DFT results

wurtzite InP(10-10) (P63mc), 14.5 Å film by HSE06@PBE -> computed energy band gap 1.46 eV [experiment: InP (wurtzite, P63mc): band gap = 1.49 eV (nanostructure, 10 K, transient Rayleigh scattering)]
SnO (Pmn21), sheet, 2 layers by rVV10 -> computed energy band gap 2.08 eV [experiment: SnO (P4/nmm): optical gap = 4.2 eV (nanostructure, 1 layer, electron energy-loss onset)]
orthorhombic Cr2SbBr2I (Pmm2), two-dimensional crystal, 1 layer by LDA -> computed energy band gap 0.00 eV
orthorhombic Nb2CN(001) (Pmmn), 18.8 Å film by r2SCAN -> computed energy band gap 0.00 eV